Hg3Te2Se in #9; r2SCAN; compression modulus 43 GPa
sulvanite-type Cu3NbS4; Slack's formula on r²SCAN+rVV10's elastic constants; phonon thermal conductivity at T = 300 K (Slack model) 5.5 W/mK [measured: thermal conductivity 2.71 W/(m K) (polycrystal, 323 K, laser flash)]
Mg2Al2Se5 in #164; DD-RSH-CAM with spin-orbit coupling; theoretical difference between the lowest direct and fundamental band gaps (E_dir − Eg) in DD-RSH-CAM 0.00 eV
Mn2Fe4Ga2H in #123; r2SCAN; volumetric mass density 7.76 g/cm3; ΔE vs. competing phases 0 meV atom⁻¹; crystal binding energy relative to isolated atoms 3.82 eV/atom; electronic DOS g(EF) 0.32 per eV per atom
SnBi2Se in #166; r²SCAN+rVV10; G 35 GPa; Young's modulus (Y) 87 GPa
Pd2Ag2Al in I4/mmm, (001) surface; r2SCAN; work function 4.11 eV
LaAu4Zn2 in I4/mmm; r2SCAN; compression modulus 112 GPa
Pd2AgH2 in #139; r2SCAN; theoretical E_gap 0.00 eV
Ca2Pt3Si in #166; r²SCANh; theoretical E_gap 0.00 eV
LuWO4 in #65; r²SCAN+U; compression modulus 206 GPa
LaAgF4 in #174, (10-10) slab; r2SCAN (remark: may be polar); surface formation energy 0.79 J/m^2
Fe2AlB2 MAB phase, (111) slab; r2SCAN (remark: on (111), O next to Al, H to Fe); activation barrier Ea for H2O(ads) dissociation calculated with the r2SCAN functional 0.60 eV; r2SCAN H2O(g) dissociative chemisorption barrier 0.13 eV; adsorption energy ΔE_ads of H2O dissociated into neighboring fragments, calculated with r2SCAN -0.70 eV; H2O dissociation TS energy (r2SCAN) 0.135 eV